{"formula": "LuO3Rh perovskite", "xc": "DFT-HSE06", "theoretical least direct gap [eV]": 2.81, "density [g/cm³]": 9.82, "energy above competing phases [meV/atom]": -41, "measured": "band gap = 2.2 eV (perovskite, approximate)"}
{"formula": "Sc3AuN", "sg": "Imma", "case": "temperature: 300, grain: 20, mass of: Au, mass: 45.0", "xc": "Boltzmann equation in r2SCAN, with Au's mass set to 45", "remark": "without scattering by electrons; metallic, and in good metals electrons carry most of the heat; the lattice part leaves out scattering by electrons, so may be too high", "mean lattice thermal conductivity at 300 K by the Boltzmann equation in r2SCAN, with one element's mass changed [W/(m K)]": 7.32, "lattice thermal conductivity in its best direction at 300 K by the Boltzmann equation in r2SCAN, with one element's mass changed [W/(m K)]": 7.69, "lattice thermal conductivity in its worst direction at 300 K by the Boltzmann equation in r2SCAN, with one element's mass changed [W/(m K)]": 6.99, "ratio of the best direction's lattice thermal conductivity to the worst's at 300 K by the Boltzmann equation in r2SCAN, with one element's mass changed": 1.10, "mean lattice thermal conductivity with one isotope of each element at 300 K by the Boltzmann equation in r2SCAN, with one element's mass changed [W/(m K)]": 7.32, "lattice thermal conductivity along a at 300 K by the Boltzmann equation in r2SCAN, with one element's mass changed [W/(m K)]": 6.99}
{"formula": "cubic palladium diselenide", "sg": "Pa-3", "xc": "optB86b-vdW", "volume [Å³ per atom]": 20.1, "measured": "PdSe2 (Pbca): volume = 21.20 Å³/atom (diffraction)"}
{"formula": "monoclinic BaGeMg3N4", "sg": "Cm", "xc": "r2SCANh", "theoretical band gap [eV]": 2.75}
{"formula": "orthorhombic CdMg2O3", "sg": "Immm", "xc": "r2SCAN0", "volume [Å³ per atom]": 10.5}
{"formula": "trigonal LiSb4Te7", "sg": "P-3m1", "case": "(0001) surface plane", "xc": "r2SCAN+rVV10", "surface energy [J/m²]": 0.18}
{"formula": "rhombohedral BeS4Zn3", "sg": "R3m", "xc": "DFT-r2SCAN", "density [g/cm³]": 3.78, "energy above competing phases [meV/atom]": 37, "cohesive energy [eV/atom]": 3.51}
{"formula": "rhombohedral BaBi2Pb2", "sg": "R-3m", "xc": "r2SCAN+rVV10", "shear modulus [GPa]": 18, "Young's modulus [GPa]": 44}